r²SCAN predicts that BiK3O4 (P-1, #2) has a compression modulus of 38 GPa.
r²SCAN predicts that Ni3Zn4 (P63/m, #176) has a compression modulus of 151 GPa.
r2SCAN+rVV10 gives Bi8S3 (R-3m, #166) a compression modulus of 37 GPa.
r2SCAN+U gives As2F2MgO8V2 (P1, #1) a compression modulus of 79 GPa.
r²SCAN predicts that O3SeZn (Pnma, #62) has a compression modulus of 94 GPa.
r2SCAN+rVV10 predicts that AgCu2S4Sb (I-42m, #121) has a compression modulus of 73 GPa.
r²SCAN gives MgOSc2 (P63/mmc, #194) a compression modulus of 83 GPa.
In the lab, Y2O3 (Ia-3) shows a bulk modulus of 146 GPa (powder, equation of state). r²SCAN predicts that A-type Y2O3 (P-3m1) has a compression modulus of 151 GPa.